Simulation summary

| crystal | symmetry | system | method | volume per atom [Å3/atom] | lab value |
|---|---|---|---|---|---|
| Al2La2Se3S | Cm, no. 8 | - | HSE06 | 24 | - |
| MgZn2SSe2 | Cmc21 | - | PBEsol | 22 | - |
| PdCu | P-6m2, no. 187 | - | PBEsol | 13 | PdCu (Pm-3m): volume 13.34 Å³/atom (diffraction) |
| Al4Sb3As | R-3m, no. 166 | at a pressure of 4.5 GPa | HSE06 | 21 | - |
| Ba2N2Br | C2/c, no. 15 | [100] axis strained uniaxially by -0.8% | PET-MAD-S 1.6 (machine-learned potential) | 25 | - |
| AlPtTa | F-43m, no. 216 | - | optB88-vdW | 19 | - |
| Nb2SrBa3O9 | P-3m1, no. 164 | - | MACE-MPA-0 (machine-learned potential) | 16 | Nb2SrBa3O9 (P63/mmc): volume 16.33 Å³/atom (diffraction) |
| AlScTe3 | P21/m, no. 11 | - | LDA | 31 | - |
| Rh2CdO4 | Fd-3m, no. 227 | - | PBEsol | 12 | - |
| Sc5In3N8 | Pmmm | - | r2SCAN0 | 12 | - |
| Cu2ZnSnS4 | I-4 | +1.2% biaxial strain in the (001) plane | LDA | 19 | unstrained Cu2ZnSnS4 (I-4): volume 20.02 Å³/atom (293 K, diffraction) |
| Cs4Na2Li2TeSe3 | Fmm2 | at 3 GPa | WC | 29 | - |